{"compound": "CsBaCO3F", "space_group": "P-6m2, hexagonal", "method": "DFT (PBEsol)", "volume [Å³ per atom]": 19.3}
{"compound": "Cs2LiInCl6 (cesium lithium indium chloride)", "space_group": "P-3m1, trigonal", "method": "vdW-DF-cx", "lowest optical phonon at the zone centre (negative if imaginary) [cm⁻¹]": 42.23}
{"compound": "PdSnSe3", "space_group": "C2/m", "method": "r2SCAN+rVV10", "hole mass (harmonic mean over directions) [m_e]": 1.043}
{"compound": "LaRu2Si2N", "space_group": "I4/mmm", "method": "PET-OMat-S (machine-learned potential)", "bulk modulus [GPa]": 165}
{"compound": "ZnPbHg2SeTe3", "space_group": "Pmm2", "system": "on the lattice of ZnCdHg2SeTe3", "method": "hybrid DFT (HSE06)", "computed smallest direct gap [eV]": 1.348}
{"compound": "Ti3RuAl3Sn2 intermetallic", "space_group": "P-62m, hexagonal", "method": "HISS", "density of states within about 0.2 eV of the Fermi level [states/eV per atom]": 0.405}
{"compound": "TiMnIrSn intermetallic", "space_group": "F-43m, cubic", "method": "HISS+SOC", "volume [Å³ per atom]": 14.7}
{"compound": "BaRa3F8", "space_group": "Pm-3m", "method": "hybrid DFT (HSE06)", "computed band gap [eV]": 7.99}
{"compound": "HfPt4S10 (hafnium platinum sulfide)", "space_group": "C2/m, monoclinic", "method": "rVV10", "bulk modulus [GPa]": 45}
{"compound": "CaPdRhGe2 (calcium palladium rhodium germanide)", "space_group": "I-4m2, tetragonal", "method": "MS-B86bl", "formation energy [eV per atom]": -0.77}
{"compound": "Al2GaB6", "space_group": "R-3m", "method": "DFT (PBEsol)", "density of states within about 0.2 eV of the Fermi level [states/eV per atom]": 0.128}
{"compound": "HfCl4", "space_group": "I-42m", "method": "PET-OMAD-S+D3(BJ) (machine-learned potential)", "volume [Å³ per atom]": 28.8, "experimental value": "HfCl4 (P2/c): volume = 27.35 Å³/atom (diffraction)"}
{"compound": "K5H4Cl", "space_group": "Immm, orthorhombic", "method": "DFT (PBEsol)", "remark": "without LO-TO splitting", "highest zone-center phonon [cm⁻¹]": 715}
{"compound": "In4BiSb3", "space_group": "I4mm", "method": "vdW-DF-cx", "remark": "doubtful: it relaxed to a cell whose proportions differ from the given one's by over 8%", "density of states within about 0.2 eV of the Fermi level [states/eV per atom]": 0.320}
{"compound": "Ti4Si2CN", "space_group": "P-3m1", "method": "DFT (r2SCAN)", "formation energy [eV per atom]": -1.11}
{"compound": "Tl2O2ClI", "space_group": "Pmm2, orthorhombic", "method": "HSE06+D3(BJ)", "computed smallest direct gap [eV]": 0.931}
{"compound": "Hf3RhCu2", "space_group": "P4/mmm", "method": "DFT (r2SCAN)", "formation energy [eV per atom]": -0.36}
{"compound": "Ti3AuAl2 intermetallic", "space_group": "P4/mmm, tetragonal", "method": "optPBE-vdW", "remark": "without LO-TO splitting", "highest zone-center phonon [cm⁻¹]": 309}
{"compound": "Zr4CuGa intermetallic", "space_group": "I422, tetragonal", "method": "DFT (PBEsol)", "phonon-limited resistivity at 300 K [μΩ cm]": 96.5}
{"compound": "SrMg3Si2 (strontium magnesium silicide)", "space_group": "Pn-3m, cubic", "method": "DFT (r2SCAN)", "highest zone-centre vibration of the computed cell [cm⁻¹]": 322.8, "energy of mixing from Mg2Si and Sr2Si in the Fm-3m structure [meV/atom]": 200.1}
{"compound": "LaIr3Ni2", "space_group": "P6/mmm", "method": "DFT (r2SCAN)", "phonon-limited resistivity at 300 K [μΩ cm]": 24.6}
{"compound": "SrPbAlNbO6", "space_group": "F-43m, cubic", "method": "DFT (PBEsol)", "bulk modulus [GPa]": 183}
{"compound": "YRhIn2 intermetallic", "space_group": "Cmcm, orthorhombic", "system": "(100)-plane biaxial strain: +1.6%, cell clamped out of plane", "method": "DFT (r2SCAN)", "density of states within about 0.2 eV of the Fermi level [states/eV per atom]": 0.539, "energy relative to the unstrained cell [meV/atom]": 6.668, "mean in-plane stress, positive in tension [GPa]": 2.920}
{"compound": "KHI2", "space_group": "I4/mcm", "system": "+1.5% biaxial strain in the (001) plane", "method": "PBEsol+D3(BJ)", "energy relative to the unstrained cell [meV/atom]": 1.229, "mean in-plane stress, positive in tension [GPa]": 0.512}
{"compound": "alpha-quartz germanium dioxide", "space_group": "P3121, trigonal", "system": "biaxially strained by -3% in the (0001) plane", "method": "SG4", "remark": "without LO-TO splitting", "highest zone-center phonon [cm⁻¹]": 901, "experimental value": "unstrained GeO2 (P3121): highest zone-centre phonon = 960 cm⁻¹ (Raman)"}
{"compound": "Ag2InAlS2Se2", "space_group": "C2, monoclinic", "method": "DFT (PBEsol)", "remark": "without LO-TO splitting", "highest zone-center phonon [cm⁻¹]": 415}
{"compound": "CrMn2Ni", "space_group": "P4/mmm", "system": "+1.5% uniaxial strain along [100]", "method": "DFT (r2SCAN)", "remark": "doubtful", "magnetic moment [μB per atom]": 1.35}
{"compound": "wurtzite InP", "space_group": "P63mc", "system": "+1.5% uniaxial strain along [1-100]", "method": "Vashishta (force field)", "energy relative to the unstrained cell [meV/atom]": 1.449, "uniaxial stress, positive in tension [GPa]": 1.184}
{"compound": "Ti2TaAl5", "space_group": "Pmmm", "method": "r2SCAN+rVV10", "computed band gap [eV]": 0.00}
{"compound": "Pb6S2TeSe3", "space_group": "Cm, monoclinic", "method": "DFT (r2SCAN)", "formation energy [eV per atom]": -0.64}
{"compound": "ScIn2SbTe6", "space_group": "Pm, monoclinic", "method": "rVV10", "computed smallest direct gap [eV]": 0.874}
{"compound": "HfMoGe (hafnium molybdenum germanide)", "space_group": "Pnma, orthorhombic", "system": "biaxially strained by +1.5% in the (100) plane", "method": "DFT (r2SCAN)", "density of states within about 0.4 eV of the Fermi level [states/eV per atom]": 0.426, "energy relative to the unstrained cell [meV/atom]": 7.322, "mean in-plane stress, positive in tension [GPa]": 4.532}